| Formula | Symmetry | System | Functional | Result | experiment |
|---|---|---|---|---|---|
| Zr3V3C | #227 | compare: mixture | LDA | volume in LDA 15.37 Å³ per atom; formation energy in LDA -0.213 eV per atom; largest moment on an atom in LDA 0.00 μB | - |
| HfZrN2 | #166 | compare: structure | LDA | volume in LDA 11.37 Å³ per atom; formation energy in LDA -2.132 eV per atom | - |
| MgTiRh | #129 | compare: mixture | LDA | volume in LDA 15.48 Å³ per atom; formation energy in LDA -0.576 eV per atom | - |
| half-Heusler CaAuBi | - | compare: mixture | LDA | volume in LDA 25.77 Å³ per atom; formation energy in LDA -0.794 eV per atom | volume = 26.80 Å³/atom (diffraction) |
| CaNb3O6 | #71 | compare: elements | LDA | volume in LDA 11.66 Å³ per atom; formation energy in LDA -2.994 eV per atom; largest moment on an atom in LDA 0.00 μB | - |
| TaV2C | #63 | compare: mixture | LDA | volume in LDA 11.30 Å³ per atom; formation energy in LDA -0.436 eV per atom | - |
| LaCoAl4 | #51 | compare: mixture | LDA | volume in LDA 17.27 Å³ per atom; formation energy in LDA -0.542 eV per atom | volume = 18.40 Å³/atom (diffraction) |
| YZrBi | #139 | compare: mixture | LDA | volume in LDA 24.82 Å³ per atom; formation energy in LDA -0.682 eV per atom; largest moment on an atom in LDA 0.00 μB | - |
| W15IrC16 | #42 | compare: mixture | LDA | volume in LDA 10.10 Å³ per atom; formation energy in LDA -0.187 eV per atom | - |
| Ga2Hf5N3 | R-3m | compare: mixture | LDA | volume in LDA 14.00 Å³ per atom; formation energy in LDA -1.486 eV per atom | - |
| V5B6 | #65 | compare: mixture | LDA | volume in LDA 8.33 Å³ per atom; formation energy in LDA -0.890 eV per atom | - |
| C14 Nb2Co3Si | - | compare: elements | LDA | volume in LDA 12.13 Å³ per atom; formation energy in LDA -0.557 eV per atom; largest moment on an atom in LDA 0.00 μB | - |
| LaPdSb2 | #129 | compare: mixture | LDA | volume in LDA 24.28 Å³ per atom; formation energy in LDA -0.915 eV per atom | - |
| B2 AuZn | #221 | compare: structure | LDA | volume in LDA 14.83 Å³ per atom; formation energy in LDA -0.227 eV per atom | volume = 15.58 Å³/atom (diffraction), formation enthalpy = -46.1 kJ/mol (298 K) |
| pyrochlore Cd2Nb2O7 | - | compare: mixture | LDA | volume in LDA 12.28 Å³ per atom; formation energy in LDA -2.383 eV per atom | volume = 12.67 Å³/atom (diffraction) |
| B1 ZrN | - | compare: structure | LDA | volume in LDA 11.58 Å³ per atom; formation energy in LDA -2.143 eV per atom | volume = 11.99 Å³/atom (diffraction), formation enthalpy = -365.5 kJ/mol (298 K) |
| Li8Ag5 | I-43m | compare: mixture | LDA | volume in LDA 15.21 Å³ per atom; formation energy in LDA -0.206 eV per atom | - |
| UIr3 | Pm-3m | compare: elements | LDA | volume in LDA 15.77 Å³ per atom; formation energy in LDA -0.567 eV per atom; largest moment on an atom in LDA 0.00 μB | volume = 16.45 Å³/atom (diffraction) |